First-principles data

According to r²SCAN+rVV10, Cd2SeS in Pna21 has a volume of 26.7 Å³/atom. According to r2SCAN, ScBeSi in P63/mmc, No. 194 has a volume of 15.1 Å³/atom. According to r2SCAN, MoON in I41md, No. 109 has a volume of 12.6 Å³/atom. According to PBEsol, Ni5CoS4 in C2, No. 5 has a volume of 12.7 Å³/atom. At the r2SCAN level, Ti2NbRe in Fm-3m, No. 225 shows a volume of 16.1 Å³/atom. According to r²SCAN+rVV10, Li3Bi2Te in P4/nmm has a volume of 25.5 Å³/atom. According to HSE06, GeSiB2As4O13 in P21, No. 4 has a volume of 17.3 Å³/atom. At the r2SCAN level, ScZrN2 in P4/mmm, No. 123 shows a volume of 11.7 Å³/atom. At the r2SCAN level, HfSnO4 in P2/c shows a volume of 12.1 Å³/atom. According to r²SCAN+rVV10, NdAsSe in Imm2 has a volume of 24.1 Å³/atom. According to r2SCAN, Hf3SiN in Cmcm has a volume of 15.8 Å³/atom. According to r2SCAN, Co6GaP2 in P-62m, No. 189 has a volume of 11.2 Å³/atom. At the r²SCAN+rVV10 level, CaPrSiBr in R3m, No. 160 shows a volume of 29.4 Å³/atom. According to r2SCAN, ZrTiNb2O6N2 in P-1 has a volume of 10.9 Å³/atom. According to r²SCAN+rVV10, schafarzikite-type ZnSb2O4 has a volume of 15.2 Å³/atom. Experiment gives ZnSb2O4 (P42/mbc) a volume of 15.28 Å³/atom (diffraction). According to r2SCAN, Mo2Tc5Ge2 in Cmcm has a volume of 14.4 Å³/atom. At the r²SCAN+rVV10 level, KBaP in Pnma, No. 62 shows a volume of 32.6 Å³/atom. At the r2SCAN level, SnSe in Pmn21, No. 31 shows a volume of 29.6 Å³/atom. Measurements on SnSe (Fm-3m) find a volume of 27.27 Å³/atom (diffraction). According to r2SCAN, NaPd3Ge2 in P6/mmm, No. 191 has a volume of 17.8 Å³/atom. At the r2SCAN level, ZnSc9N10 in P4/m shows a volume of 11.3 Å³/atom. According to r2SCAN, LiGaN in P-3m1, No. 164 has a volume of 10.6 Å³/atom. According to r2SCAN, Sc3Os3Ge2Si in P-62m, No. 189 has a volume of 15.7 Å³/atom. At the r2SCAN level, KV3Mo2O14 in Cm, No. 8 shows a volume of 15.3 Å³/atom. At the r2SCAN level, WNiB2 in Pmma, No. 51 shows a volume of 9.3 Å³/atom.